Calculated properties

* NiCo (space group R-3m): revTPSS (remark: doubtful: it includes the strain energy of another functional's geometry) relative energy E_rel (reference: P4/nmm structure) 3.62 meV per atom
* Mg2SnGeO6 (space group R3), +1% uniaxial strain along [11-20]: DFT-PBE unit cell dimension a 5.176 angstrom, c-axis lattice parameter 14.01 angstrom, density 5.116 g/cm³, average nearest-neighbor distance 1.979 angstrom, smallest first-neighbour distance of germanium 1.901 angstrom, longest Ge–X distance (X = first-shell neighbor) 2.006 angstrom
* hexagonal zinc monosulfide: DFT-PBE atomic volume 20.2 A^3/atom [experimental value: volume = 19.81 Å³/atom (diffraction)]
* Ti2AgAl5 (space group P2): PW91 average DOS within approximately ±0.2 eV of the Fermi level 0.647 states/eV per atom